r2SCAN meta-GGA run on CuSrGe in P213, no. 198 finished: theoretical Eg = 0.00 eV
HSE06 hybrid DFT run on IrNb, (101)-oriented film, ca. 9 Å thick finished: theoretical Eg = 0.00 eV
HSE06 hybrid DFT run on ordered LaPtSb0.5P0.5(11-20) surface in P3m1, no. 156, 8.8 Å thin film finished: theoretical Eg = 0.43 eV
r2SCAN meta-GGA run on titanite-type AlCaSiO4F finished: theoretical Eg = 6.18 eV
r2SCAN meta-GGA run on Sn2Ir2Ba, (010)-oriented film, slab thickness of about 12 Å, indexed in the ordered cell, Sn atoms nearest the surface replaced with Ge finished: theoretical Eg = 0.00 eV
HSE06 hybrid DFT run on Ni3Pd2GeSi3(0 1 0) surface in Amm2, no. 38, 10.7 Å thin film finished: theoretical Eg = 0.00 eV
HSE06 hybrid DFT run on ordered CdSe0.2Te0.8(0 1 0) surface in Imm2, no. 44, 11.3 Å thin film finished: theoretical Eg = 1.93 eV [measured: bulk CdSe0.2Te0.8 (alloy, F-43m): band gap = 1.43 eV (photoluminescence)]
HSE06 hybrid DFT run on Zr2TiAl in Fm-3m, (110) surface, 9.5 Å film finished: theoretical Eg = 0.00 eV
AM05 run on CsIF6 in R-3, (11-20) surface, 8.1 Å film finished: theoretical Eg = 4.16 eV
HSE06 hybrid DFT run on In2CaSr2As4(1 1 0) surface in C2/m, no. 12, 8.1 Å thin film finished: theoretical Eg = 0.57 eV
PBEsol+DMFT run on SnPtRhSc(1 0 0) surface in I-4m2, no. 119, 4.2 Å thin film finished: theoretical Eg = 0.00 eV
HISS run on Nb2Co2In in P4/mbm, (101) surface, 7.0 Å film finished: theoretical Eg = 0.00 eV
HSE06 hybrid DFT run on SrGeF6 (strontium hexafluorogermanate) in Fm-3m, no. 225, (0 0 1) slab, 12.6 Å thin film finished: theoretical Eg = 8.17 eV
LDA+U run on TiSiO4 (titanium orthosilicate) in I41md, no. 109 finished: theoretical Eg = 2.04 eV
HSE06 hybrid DFT run on AuPd2Ca3(1 1 0) surface in P4/mmm, no. 123, 9.9 Å thin film finished: theoretical Eg = 0.00 eV
HSE06 hybrid DFT run on ZrNb4Mn5 in P4/mmm, (110) surface, 8.6 Å film finished: theoretical Eg = 0.00 eV
HSE06 hybrid DFT run on BaVNiAs2 in I-4m2, (100) surface, 4.0 Å film finished: theoretical Eg = 0.74 eV
r2SCAN meta-GGA run on AgHg2AlS4 in I-42m, (100) surface, 11.5 Å film finished: theoretical Eg = 1.58 eV
r2SCAN meta-GGA run on V-phase AlSc2Si2(1 0 0) surface, 13.1 Å thin film finished: theoretical Eg = 0.00 eV
HSE12s run on MoV2, (110)-oriented film, ~11 Å thick, outermost V replaced by Ge finished: theoretical Eg = 0.00 eV
mBEEF run on K2SnBr4 in C2/m, (100) surface, 12.4 Å film finished: theoretical Eg = 3.21 eV
DFT (PBEsol) run on NaHClBr(0 1 0) surface in Cm, no. 8, 4.4 Å thin film finished: theoretical Eg = 5.04 eV
HSE12s run on Bi2In3Ba in C2/m, no. 12 finished: theoretical Eg = 0.00 eV
HSE06 hybrid DFT run on InCu2Hf(1 1 0) surface in Fm-3m, no. 225, 4.5 Å thin film finished: theoretical Eg = 0.00 eV